First-principles data

SrSn5Te6 (C2/m) was studied in SevenNet-0 (machine-learned potential), where its volume equals 34.2 Å³ per atom.

Within HSE06, a neutral vacancy on the indium sublattice in Sn3InLa3 (P-1, no. 2) (cell size N_atoms = 28) is found to have a D(E) averaged from about 0.4 eV below to about 0.4 eV above E_F of 0.572 states/eV per atom.

The (001) surface of Ta2Rh2In (I4/mmm) (8.4 Å film) was studied in LDA, where its D(E) averaged from about 0.2 eV below to about 0.2 eV above E_F equals 1.126 states/eV per atom.

Substitutional lead on the gallium site (site 4 of 4) in Al3Ga4InSb8 (R3m, no. 160) (sublattice concentration 1/16) was studied in r2SCAN, where its lattice parameter a equals 4.413 angstrom, its c-axis length equals 86.11 angstrom, its average distance from the dopant site to its 4 nearest neighbors equals 2.910 angstrom and its relative change in volume per atom equals 1.362 %.

Within PBEsol, Pb3O4 (lead tetroxide) (Pbam, no. 55) is found to have a lattice parameter a of 6.799 angstrom, a unit cell dimension b of 9.932 angstrom and a c-axis length of 3.445 angstrom.

In the lab, undoped Mg2PN3 (Cmc21) shows a band gap of 5.0 eV (powder, diffuse reflectance). Substitutional indium on the phosphorus site in wurtzite-derived Mg2PN3 (sublattice concentration 1/8) was studied in PBEsol, where its theoretical largest gap near E_F equals 2.978 eV and its theoretical occupied-unoccupied gap equals 0.000 eV.

Within r2SCAN, substitutional antimony on the arsenic site (site 4 of 4) in GaIn4PAs4 (Cm, no. 8) (12.5% Sb substitution) is found to have a theoretical largest gap near E_F of 0.226 eV and a theoretical occupied-unoccupied gap of 0.226 eV.

Within r2SCAN, a (001)-oriented Pd2Co surface (Immm, no. 71) (12.1 Å thick film) is found to have a surface energy per unit area of 1.73 J/m².

Within SevenNet-l3i5 (machine-learned potential), the (100) surface of Cd2OSe (Pnma) (15.0 Å film) is found to have a surface energy per unit area of 0.36 J/m².

A neutral vacancy on the magnesium sublattice (8-fold site) in AgY5Mg4 (P4/mmm, no. 123) (cell size N_atoms = 40) was studied in r2SCAN, where its D(E) averaged from about 0.4 eV below to about 0.4 eV above E_F equals 0.963 states/eV per atom.

A neutral zinc antisite on the nickel site (site 2 of 2) in ZnNi4O8 (R-3m, no. 166) (26-atom cell, chemical potentials of the pure elements) was studied in PBEsol (remark: not the ground state; doubtful), where its formation energy E_f equals 0.50 eV.

Within PET-OMat-S (machine-learned potential), a neutral H interstitial in Au2Bi3 (P63/mmc) (30-atom cell, Au-rich) is found to have a formation energy E_f of 0.82 eV.